Crystal & Space group & Method & Superconducting transition temperature from isotropic Eliashberg theory [K] & observed \\
\hline
Ga$_{5}$NiSc & P4/mmm & isotropic Eliashberg theory in PBEsol & 0.2 & - \\
La2PBr2 & P-3m1 & isotropic Eliashberg theory in r²SCAN & 0.0 & - \\
H$_{8}$Y$_{2}$Zr & R$\bar{3}$m & isotropic Eliashberg theory in r²SCAN & 0.4 & - \\
C$_{3}$NTh$_{4}$ & Pm$\bar{3}$m & isotropic Eliashberg theory in PBEsol & 8.0 & - \\
BCaNRh & P4/nmm & isotropic Eliashberg theory in PBEsol & 0.9 & - \\
C$_{2}$NbTa & R$\bar{3}$m & isotropic Eliashberg theory in PBEsol & 8.6 & - \\
SrAlSn & P63mc & isotropic Eliashberg theory in PBEsol & 1.1 & - \\
Th$_{2}$Tl & I4/mcm & isotropic Eliashberg theory in PBEsol & 0.5 & - \\
As$_{2}$BrSiY$_{4}$ & I4/mmm & isotropic Eliashberg theory in PBEsol & 0.0 & - \\
AsGaNi$_{4}$Pt & P4/mmm & isotropic Eliashberg theory in PBEsol & 0.0 & - \\
NbC & P63/mmc & isotropic Eliashberg theory in PBEsol & 10.2 & NbC (B1, Fm-3m): superconducting temperature = 11.5 K \\
Hf$_{2}$In$_{2}$LuNb$_{3}$ & P4/mmm & isotropic Eliashberg theory in PBEsol & 4.1 & - \\
Ba$_{2}$HPdRh$_{3}$ & R3m & isotropic Eliashberg theory in PBEsol & 0.2 & - \\
Ag2CdZn & P4/mmm & isotropic Eliashberg theory in PBEsol & 0.0 & - \\
AgBLi$_{2}$ & P$\bar{3}$m1 & isotropic Eliashberg theory in r²SCAN & 0.5 & - \\
thiospinel Co$_{2}$CuS$_{4}$ & - & isotropic Eliashberg theory in r²SCAN & 2.1 & superconducting temperature = 4.2 K (by resistivity, susceptibility and heat capacity, on a polycrystal) \\